Calculated properties

Crystal  Symmetry  System  expt.  Functional  ΔH_f [eV/atom]
BaCdTe2  C2/c  -  -  HSE06  -1.25
Nd6WO12  R-3  -  Nd6WO12 (phase not stated): formation enthalpy -6466 kJ/mol  r²SCAN  -3.44
MoC6  R-3m  ISPIN = 1  -  r²SCAN  0.87
La6CuCd2  P-62m  -  -  GGA-PBEsol  -0.16
Mg2TaN3  Cmc2_1  -  -  r²SCAN  -1.27
Li2PbSiTe4  I-42m  -  -  r2SCAN+rVV10  -0.57
LaCeCuO4  P3m1  -  -  r2SCAN+U  -3.08
CsNi2CoO6  Cmcm  -  -  r2SCAN+U  -1.16
Ca2Nb2O7  Cc  -  Ca2Nb2O7 (P21): formation enthalpy -3346 kJ/mol (298.15 K)  r2SCANh  -3.17
TlCuCd2Sb2S6  I-42m  -  -  r²SCAN  -0.51
La2GeS  I4_1/amd  -  -  r²SCAN  -1.75
Cu2BeGe2Si3As8  P-4  -  -  HSE06  -0.12
HgZnO2  R-3m  -  -  r²SCAN  -0.96
K7CN2  C2/m  -  -  GGA-PBEsol  -0.22
NaLaAuBi  F-43m  -  -  r2SCAN+rVV10  -0.76
double perovskite Lu2CoMnO6  -  -  -  r2SCAN+U  -2.84
MgPtBi  F-43m  -  -  r²SCAN  -0.60
HfSn2S4  Pnma  -  -  r2SCANh  -1.04
HgSiO3  I-4  -  -  r2SCAN0  -1.94
ZnAl3GeN5  P1  -  -  r²SCAN  -1.11
LaSc2O4  Cmcm  -  -  r²SCAN  -3.59
Ti4VSiB2  I4/mcm  -  -  r²SCAN  -0.71
Zr2Fe  I4/mcm  -  -  r²SCAN  0.01
Na3SrO  P4/nmm  -  -  r²SCAN  -1.15
ScZrN2  P4/mmm  -  -  r²SCAN  -2.11
K3BaMg8Ga3F24  Pm-3m  -  -  r²SCAN  -3.41
K2TlSbTe3  P2_13  -  -  GGA-PBEsol  -0.56
HfBeSi  P6_3/mmc  -  -  GGA-PBEsol  -0.70
ZnAs2Br2  R-3m  -  -  rev-vdW-DF2  -0.47
CdTe4  P3_121  -  -  r2SCAN+rVV10  -0.15
AgZn2InS4  Pmn2_1  -  -  r²SCAN  -0.77
CaGeTe2  Pmn21  -  -  r2SCAN+rVV10  -0.94